compound	symmetry	case	method	remark	result	experiment
orthorhombic Ga3PAsSb	Imm2	+2.4% [001] uniaxial strain, lateral dimensions fixed	PBE+D3	doubtful: the gap is so narrow that the bands may be inverted	hole mass (harmonic mean over directions) 0.062 m_e	-
hexagonal Mg2ZnO3	P63mc	-	LDA	-	volume 11.5 Å³/atom	-
monoclinic Nb3Ag	P2/m	-	GGA-PBEsol	-	density of states within about 0.2 eV of the Fermi level 0.740 states/eV per atom; mean Fermi velocity 4.112 10⁵ m/s	-
fcc Ir	Fm-3m	-	PW91	-	density of states within about 0.2 eV of the Fermi level 0.959 states/eV per atom; mean Fermi velocity 7.690 10⁵ m/s; shear modulus (Hill average) 205.7 GPa; Young's modulus (Hill average) 514.0 GPa; elastic constant C11 546.5 GPa; elastic constant C12 239.3 GPa	shear modulus = 210 GPa (fcc, 293 K), Young's modulus = 528 GPa, C11 = 590 GPa (fcc), C12 = 242 GPa (single crystal, 300 K)
rhombohedral NaScPBr	R3m	-	GGA-PBE	-	formation energy -1.28 eV/atom	-
Al4PAs3	Pmm2	+2.25% biaxial strain in the (001) plane, other dimensions held	RPBE	doubtful	mean electron effective mass 0.23 m_e	-
TaGeSi	I4mm	on the lattice of WGeSi	GGA-PBE	-	density of states at the Fermi level 0.266 states/eV per atom; mean Fermi velocity 8.206 10⁵ m/s	-
tetragonal YSc2InN4	I-4m2	biaxially strained by -1% in the (001) plane	GGA-PBE	doubtful	static dielectric constant 68.8	-